compound	space group	system	theory	remark	result	observed
monoclinic Ba2 O8 Si3	P2<sub>1</sub>	(001)-plane biaxial strain: +0.75%	DFT-r2SCAN	doubtful	hole eff. mass (directional harmonic avg.) 5.267 m_0	-
V5B6	Cmmm	-	DFT-r2SCAN	-	a 2.967 Å; cell length b 21.15 Å; cell length c 3.034 Å; mass density 5.576 g/cm³; nearest-neighbor distance averaged over all atoms 1.974 Å; smallest first-neighbour distance of vanadium 2.208 Å	a = 2.974 Å (quoted experiment, on the paper's own axes)
orthorhombic As1 Au1 S1	Pca2<sub>1</sub>	+3% biaxial (001) strain at constant perpendicular cell length	rev-vdW-DF2	-	theoretical minimum direct energy gap 0.653 eV	-
orthorhombic Mo1 Nb1 Re1 Se8 W1	Pmm2	-	vdW-DF	-	near-Fermi-level density of states (DOS, window half-width ≈ 0.4 eV) 0.523 states/eV per atom	-